First-principles data

Within PBEsol, LaScAl2O6 (space group I-42m) is found to have a ρ of 5.485 g/cm^3, an avg. NN distance rNN of 1.971 Å, an a of 5.211 Å, a c-axis lattice parameter of 7.444 Å and a mean bond length between the Sc site and its 8 nearest neighbours of 2.388 Å.
Sr2ZnN2 (space group I4/mmm) (+2% biaxial strain in the (001) plane) was studied in PET-MAD-S 1.6 (machine-learned potential), where its lowest optical phonon frequency at Γ (imaginary shown as negative) equals 120.3 cm-1.
GaPb (space group R-3m) was studied in PBE, where its cell volume per atom equals 27 Å³/atom.
Within r2SCAN, ZnSnPAs (space group I2_12_12_1) is found to have an electron effective mass m* of 0.06 m_0.
Ba2BiTaO6 (space group Amm2) (Amm2 symmetry before relaxation) was studied in LDA, where its computed lowest direct bandgap equals 0.752 eV. Measurements on Ba2BiTaO6 (R-3) find a band gap of 3.2 eV (film, 40 nm, optical absorption).
Within r2SCANh, SnZrGe2Si2N8 (space group Pm) ((010)-plane biaxial strain: +3%, cell clamped out of plane) is found to have a computed bandgap of 2.4 eV.
Ti2PtCo (space group P4/mmm) was studied in SCAN (remark: doubtful), where its mean Fermi speed equals 3.199 10⁵ m/s.
Hf6TaNbC8 (space group C2/m) ((001)-plane biaxial strain: -4.5%, cell clamped out of plane) was studied in PBEsol, where its electronic density of states near the Fermi level (within about 0.4 eV) equals 0.220 states/eV per atom, its energy difference ΔE with respect to the unstrained lattice equals 116.3 meV/atom and its direction-averaged in-plane stress σip (positive for tension) equals -37.50 GPa.
Within PBE+D3(BJ), BiTaTe4 (space group P2/m) is found to have an a of 6.210 Å, a cell parameter along the b axis of 3.915 Å, a c-axis lattice parameter of 7.481 Å, a ρ of 8.230 g/cm^3, an avg. NN distance rNN of 2.843 Å and a conventional unit cell angle β of 92.92 deg.
Within PBEsol, Ta3NbN4 (space group C2/m) is found to have an electronic density of states near the Fermi level (within about 0.4 eV) of 0.172 states/eV per atom and an energy relative to the Imm2 ordering of -0.546 meV/atom.
CsHgAs3O6 (space group R3) was studied in PBE0@PBE, where its computed lowest direct bandgap equals 3.797 eV.
Si5GeN8 (space group Pm) was studied in GLLB-SC, where its electron effective mass m* equals 0.43 m_0.
Within GFN1-xTB (tight binding), InN (space group P-6m2) (remark: doubtful: the cell is unstable against strain in DFT) is found to have a bulk modulus B0 of 108 GPa. In experiments on InN (wurtzite, P63mc), the bulk modulus is 125.5 GPa (fitted with unusually high pressure derivative 12.7, angle-dispersive X-ray diffraction).
Within PBEsol, CrAl2B2 (space group Imm2) is found to have a cell volume per atom of 11 Å³/atom.
Within r2SCAN, YPd3Ge (space group P4mm) (+2% (001) biaxial strain) is found to have a cell volume per atom of 19 Å³/atom.
Au2O3 (space group Fdd2) (pressure: 4 GPa) was studied in PET-OMat-S (machine-learned potential), where its cell volume per atom equals 13 Å³/atom. When Au2O3 (Fdd2) at ambient pressure is measured, the volume is 12.95 Å³/atom (diffraction).
Within PBE, ZrSi3C2Ge2 (space group P3m1) (remark: doubtful: it includes the strain energy of another functional's geometry) is found to have an E_f of 0.2 eV per atom.
Within WC, BaSnTi2O6 (space group Amm2) is found to have a directionally averaged hole effective mass (harmonic mean) of 0.998 m_0, a shear modulus (VRH average) of 60.13 GPa, a polycrystalline Young's modulus (Hill) of 148.6 GPa, a Hill-averaged Poisson ratio of 0.236 and a vL (polycrystal) of 5.478 km/s.
KLaZr2O6 (space group Pmma) (+0.75% biaxial strain in the (001) plane) was studied in CHGNet 0.3.0 (machine-learned potential), where its energy difference ΔE with respect to the unstrained lattice equals 1.025 meV/atom and its direction-averaged in-plane stress σip (positive for tension) equals 1.487 GPa.
SnSi4Ge5 (space group Cm) was studied in GFN1-xTB (tight binding) (remark: without LO-TO splitting), where its highest phonon wavenumber at q = 0 (without LO–TO splitting) equals 345 cm-1.
In2AlSbAs2 (space group I-4m2) was studied in PBE, where its cell volume per atom equals 29 Å³/atom.
MnSe (space group I-4m2) (-2% (110) biaxial strain) was studied in HSE06, where its computed bandgap equals 2.7 eV. As measured, unstrained MnSe (NaCl type, Fm-3m) has a band gap of 2.5 eV.
Ni2AuSn (space group P4/mmm) was studied in PET-OMat-S (machine-learned potential), where its bulk modulus B0 equals 145 GPa.
Mn2PtPd3Ni6 (space group Pmm2) was studied in LDA, where its electronic density of states near the Fermi level (within about 0.4 eV) equals 1.218 states/eV per atom, its spin polarization near the Fermi level equals -25.42 % and its largest atomic spin magnetic moment equals 3.554 μB.
Within PET-MAD-S 1.6 (machine-learned potential), LiCdIn2 (space group F-43m) is found to have an E_f of -0.1 eV per atom.
Sn2HfZrO6 (space group P4/mmm) was studied in LAK (remark: doubtful: it includes the strain energy of another functional's geometry), where its E_f equals -2.6 eV per atom.
SiGe (space group P3m1) was studied in PBEsol (remark: doubtful: the gap is so narrow that the bands may be crossed or inverted), where its computed bandgap equals 0.1 eV. Measurements on Si0.5Ge0.5 (alloy, amorphous) find an optical gap of 1.45 eV (film, hydrogenated a-Si,Ge:H, about 50 at.% Ge, glow discharge, Tauc plot).
Within PET-OMat-S (machine-learned potential), Ru2IrNi (space group P3m1) is found to have a cell volume per atom of 13 Å³/atom.
ordered GaP0.4As0.6 (space group Cm) was studied in PET-OMat-S (machine-learned potential), where its cell volume per atom equals 23 Å³/atom.
Within HSE06@PBE, corundum-type Ga2O3 is found to have a computed bandgap of 4.5 eV. When it is measured, the band gap is 5.1 eV (α, corundum).
LaB6 (space group Pm-3m) (pressure: 7.5 GPa) was studied in PET-MAD-S 1.6 (machine-learned potential), where its lowest optical phonon frequency at Γ (imaginary shown as negative) equals 156.0 cm-1.
SrSn3O4 (space group Cm) was studied in HSE06@PBE, where its computed bandgap equals 1.4 eV.